wurtzite aluminum arsenide (P63mc), +1.5% shear strain between [0001] and [11-20] | PBEsol | energy relative to the unstrained structure 0.499 meV per atom | shear component of the stress tensor 0.466 GPa
spinel cobalt(II,III) oxide, -1.5% uniaxial strain along [001] | PET-MAD-S 1.6 (machine-learned potential) | V/N 9.0 Å^3/atom; vs expt.: unstrained Co3O4 (Fd-3m): volume 9.43 Å³/atom (301 K, diffraction)
ordered Hf0.25Zr0.5Ti0.25O2 (Pmm2) | LDA | formation energy per atom -3.74 eV per atom
epsilon-indium sulfide, +2.4% biaxial strain in the (0001) plane | BLYP | lowest q = 0 optical phonon frequency ν_opt (minus sign if imaginary) 48.69 cm⁻¹